NaBa<sub>4</sub>F<sub>10</sub> [No. 12] by r2SCAN meta-GGA → average volume per atom 18.5 Å3/atom
TlBi(CO<sub>3</sub>)<sub>2</sub> [No. 15] by r2SCAN meta-GGA → average volume per atom 14.6 Å3/atom
MgMnAu<sub>2</sub>O<sub>6</sub> [No. 15] by r2SCAN+U → average volume per atom 11.7 Å3/atom
KCdAsBr<sub>6</sub> [No. 149] by r2SCAN+rVV10 → average volume per atom 32.8 Å3/atom
Mn<sub>2</sub>H<sub>2</sub>I<sub>7</sub> [No. 1] by r2SCAN+U+rVV10 → average volume per atom 32.3 Å3/atom
Ta<sub>2</sub>NbSb [No. 131] by r2SCAN meta-GGA → average volume per atom 18.3 Å3/atom
Ca<sub>2</sub>CeThAs<sub>4</sub> [No. 10] by r2SCAN+rVV10 → average volume per atom 26.8 Å3/atom
Zr<sub>3</sub>CuO [No. 63] by r2SCAN meta-GGA → average volume per atom 16.4 Å3/atom
Cr<sub>2</sub>AsN [No. 59] by r2SCAN meta-GGA → average volume per atom 12.3 Å3/atom
Y<sub>6</sub>Ag<sub>5</sub>Ge [No. 65] by r2SCAN meta-GGA → average volume per atom 23.6 Å3/atom
W2Co3Ir3 [Pm] by r2SCAN meta-GGA → average volume per atom 13.2 Å3/atom
Ca<sub>4</sub>PbBiF [No. 63] by r2SCAN+rVV10 → average volume per atom 27.4 Å3/atom
MnGaB [Cmmm] by r2SCAN meta-GGA → average volume per atom 11.7 Å3/atom
Sr<sub>2</sub>Pd<sub>4</sub>ZnSn<sub>3</sub> [No. 115] by r2SCAN meta-GGA → average volume per atom 22.5 Å3/atom
Li<sub>8</sub>P<sub>2</sub>S [No. 71] by r2SCAN meta-GGA → average volume per atom 13.9 Å3/atom
WTeCl<sub>9</sub> [No. 2] by r2SCAN+U+rVV10 → average volume per atom 26.8 Å3/atom
IrCu<sub>2</sub>Zn<sub>6</sub> [No. 164] by r2SCAN meta-GGA → average volume per atom 13.3 Å3/atom
Y<sub>2</sub>Cu<sub>4</sub>Ge<sub>3</sub>Si [No. 115] by r2SCAN meta-GGA → average volume per atom 16.5 Å3/atom
NaIrIO6 [P312] by r2SCAN meta-GGA → average volume per atom 13.2 Å3/atom
FeCr2Ti3(PO4)6 [P1] by r2SCAN+U → average volume per atom 12.3 Å3/atom
KSb<sub>2</sub>(PO<sub>4</sub>)(SO<sub>4</sub>)<sub>2</sub> [No. 2] by r2SCAN meta-GGA → average volume per atom 14.3 Å3/atom
Sc4HfAs5 [Immm] by r2SCAN meta-GGA → average volume per atom 20.2 Å3/atom
Sr2AgIn2 [C2/m] by r2SCAN meta-GGA → average volume per atom 31.0 Å3/atom
LuCu6O8Br [Fm-3m] by r2SCAN meta-GGA → average volume per atom 12.0 Å3/atom
Tl<sub>3</sub>NpSb<sub>3</sub>S<sub>8</sub> [No. 166] by r2SCAN+rVV10 → average volume per atom 27.1 Å3/atom
CaCuSn [Imm2] by r2SCAN meta-GGA → average volume per atom 22.1 Å3/atom
Ba<sub>8</sub>H<sub>2</sub>As<sub>4</sub>O [No. 139] by r2SCAN+rVV10 → average volume per atom 30.5 Å3/atom
FeAt<sub>2</sub> [No. 72] by r2SCAN+rVV10 → average volume per atom 38.1 Å3/atom
AgSe<sub>3</sub>I [No. 53] by r2SCAN+rVV10 → average volume per atom 28.5 Å3/atom [experimental value: volume = 28.29 Å³/atom (diffraction)]
CsK<sub>3</sub>Br<sub>4</sub> [No. 65] by r2SCAN+rVV10 → average volume per atom 38.1 Å3/atom
La<sub>2</sub>IrAgGe<sub>4</sub> [No. 38] by r2SCAN meta-GGA → average volume per atom 21.6 Å3/atom
Hf<sub>3</sub>CuAu<sub>2</sub>Zn<sub>3</sub> [No. 189] by r2SCAN meta-GGA → average volume per atom 17.1 Å3/atom